Experiment gives unstrained ScCuO2 (phase not stated) a band gap of 3.5 eV. LDA+U gives 2H-ScCuO2 [P63/mmc] (+1.12% shear strain between [0001] and [11-20]) a calculated VBM–CBM gap of 2.7 eV.
Measurements on GaP (P63mc) find a band gap of 2.19 eV (nanostructure, film, 10 K, photoluminescence excitation). DFT (LDA) predicts that wurtzite GaP [P63mc] has a calculated VBM–CBM gap of 1.2 eV.